Q: What does r2SCAN0 give for cubic Be₂C (beryllium carbide) in Fm-3m, cubic?
A: The formation energy is -0.32 eV/atom.
Experimentally, Be2C (Fm-3m) has a formation enthalpy of -28 kcal/mol (298 K).

Q: What does PBEsol give for beta-potassium sulfate?
A: The volume is 15.4 Å³/atom.
Experiment gives it a volume of 15.17 Å³/atom (15 K, diffraction).

Task: estimate the HSE06+D3 result for C15 GdAl₂.
Answer: bulk modulus 90 GPa
Experiment gives it a bulk modulus of 80 GPa.

Task: estimate the HSEsol result for CuAs2O4 in P42/mbc.
Answer: magnetic moment 0.14 μB/atom
In experiments on it, the saturation moment per atom is 0.15 μB (tetragonal trippkeite (schafarzikite type), 1.85 K, SQUID magnetization).

Q: What does vdW-DF3-opt2 give for orthorhombic NaBaP₃O₉ in P2₁2₁2₁, orthorhombic?
A: The formation energy is -2.55 eV/atom.

Q: What does PBE+D3 give for Bi3FeMo2O12 in C2/c (remark: D3 may have made this false; in its own antiferromagnetic order)?
A: The magnetic moment is 0.00 μB/atom.

Task: estimate the RPBE result for orthorhombic BaNiF₄ (barium nickel fluoride) in Cmc2₁, orthorhombic.
Answer: static dielectric constant 13.7

Task: estimate the r2SCAN0 result for tetragonal pentavanadium trisilicide.
Answer: volume 12.5 Å³/atom
Experiment gives it a volume of 13.21 Å³/atom (diffraction).

Task: estimate the vdW-DF2 result for hexagonal LuCo₃B₂ in P6/mmm, hexagonal.
Answer: lattice constant a 5.047 Å and lattice constant c 3.062 Å
As measured, it has a = 4.959, c = 3.035 Å (298 K).

Task: estimate the DD-r2SCANH result for hexagonal K₃SmGa₃B₁₂S₁₂I in P6₃22, hexagonal (r²SCAN-relaxed geometry) (remark: 4f levels left out).
Answer: theoretical least direct gap 4.31 eV
Experiment gives it an optical gap of 2.35 eV (diffuse reflectance).

Task: estimate the SCAN result for scheelite-type barium tungstate.
Answer: bulk modulus 64 GPa
Measurements on it find a bulk modulus of 57 GPa (scheelite, powder x-ray diffraction under pressure).

Q: What does vdW-DF3-opt2 give for β-tungsten oxide (W₁₀O₂₉)?
A: The formation energy is -2.31 eV/atom.
Measurements on W10O29 (P2/m) find a formation enthalpy of -16200 kJ/mol for W20O58 (monoclinic).

Task: estimate the RPBE result for Ti3AlC2 in P63/mmc.
Answer: lattice constant a 3.098 Å and lattice constant c 18.798 Å
Experimentally, it has a = 3.075, c = 18.578 Å (312 MAX phase).

Task: estimate the r2SCAN result for wurtzite BeO in P63mc.
Answer: formation energy -2.98 eV/atom
Measurements on it find a formation enthalpy of -610.9 kJ/mol (298 K).

Task: estimate the r2SCAN0 result for CaSiN2 in Pbca (on the r2SCAN structure).
Answer: theoretical band gap 5.80 eV
Measurements on it find an optical gap of 4.5 eV (at an unstated temperature, by diffuse reflectance).

Q: What does PBE give for CsSnI3 in Pnma (remark: it relaxed far from the starting structure)?
A: The volume is 48.6 Å³/atom.
As measured, it has a volume of 43.59 Å³/atom (300 K, diffraction).

Task: estimate the revPBE+D3 result for monoclinic Pb₂NbO₂(SeO₃)₂Cl in P2₁, monoclinic (remark: D3 may have made this false).
Answer: lattice constant a 8.538 Å, lattice constant b 5.481 Å, lattice constant c 10.914 Å and cell angle β 110.76 degrees

Q: What does vdW-DF2 give for rock-salt BaSe in Fm-3m?
A: The TO phonon at Γ is 100 cm⁻¹.
Measurements on BaSe (Fm-3m) find a zone-centre TO phonon of 100 cm⁻¹.

Task: estimate the B3LYP result for witherite (barium carbonate).
Answer: volume 16.0 Å³/atom
Measurements on it find a volume of 15.19 Å³/atom (diffraction).

Q: What does rev-vdW-DF2 give for orthoferrite SmFeO₃ (remark: in its own antiferromagnetic order; 4f moments left out)?
A: The magnetic moment is 0.00 μB/atom.
In the lab, it shows a saturation moment per atom of 0.0082 μB (orthoferrite, in a saturating field, weak ferromagnetic moment of canted antiferromagnet).

Task: estimate the LDA result for PtHg2 in P4/mmm.
Answer: longitudinal speed of sound 3.26 km/s, transverse speed of sound 1.46 km/s and Debye temperature 174 K
As measured, it has a Debye temperature of 167 K (tetragonal, 199Hg Mössbauer recoil-free fraction).

Q: What does r2SCAN give for cubic potassium manganese fluoride?
A: The isotropic shear modulus is 31.8 GPa, the isotropic Young's modulus is 82.8 GPa, the isotropic Poisson's ratio is 0.302, the elastic constant C11 is 127 GPa, the elastic constant C12 is 41.3 GPa and the elastic constant C13 is 41.3 GPa.
When it is measured, the shear modulus is 30.96 GPa (cubic perovskite, 298 K, Hill average of single-crystal elastic constants, ultrasonic pulse), the Poisson's ratio is 0.294 (perovskite, single crystal, 298 K, Hill average of single-crystal constants, ultrasonic pulse), the C11 is 115.3 GPa (perovskite, 293 K, sound velocity) and the C12 is 39.7 GPa (perovskite, 293 K, sound velocity).

Task: estimate the vdW-DF2 result for L21 Ni₂MnGa.
Answer: formation energy -0.17 eV/atom
In experiments on it, the formation enthalpy is -119.2 kJ/mol (298 K, direct reaction calorimetry).

Q: What does PET-MAD (a learned potential that was trained on r2SCAN), at its own relaxed structure and not DFT's give for NaH in Fm-3m?
A: The volume is 13.7 Å³/atom.
In experiments on it, the volume is 14.53 Å³/atom (diffraction).

Q: What does vdW-DF2 give for trirutile zinc antimonate?
A: The lattice constant a is 4.827 Å and the lattice constant c is 9.625 Å.
Experiment gives it a = 4.66, c = 9.24 Å (tetragonal).

Task: estimate the B3LYP result for cubic perovskite barium iridate.
Answer: formation energy -1.64 eV/atom

Q: What does PBE give for tetragonal BaCuTeF in P4/nmm, tetragonal?
A: The volume is 23.4 Å³/atom.

Task: estimate the optB88-vdW result for alpha-cobalt orthosilicate.
Answer: formation energy -1.71 eV/atom
In the lab, it shows a formation enthalpy of -353 kcal/mol (single crystal, 298 K).

Task: estimate the BEEF-vdW result for half-Heusler TiNiSn in F-43m.
Answer: longitudinal speed of sound 5.41 km/s, transverse speed of sound 3.04 km/s and Debye temperature 386 K
As measured, TiNiSn (F-43m) has a Debye temperature of 417 K (calorimetric, low-temperature specific heat).

Q: What does PBE give for perovskite RbMnF3 in Pm-3m?
A: The spin moment of Mn is 4.17 μB.

Q: What does r2SCAN0 give for cubic perovskite barium titanate?
A: The elastic constant C33 is 341 GPa, the elastic constant C44 is 147 GPa and the elastic constant C66 is 147 GPa.
In the lab, it shows a C44 of 108 GPa (cubic, single crystal, paraelectric phase).

Task: estimate the revTPSS result for RuSe2 in Pa-3.
Answer: formation energy -0.41 eV/atom
When it is measured, the formation enthalpy is -162.1 kJ/mol (298.15 K, static decomposition pressures).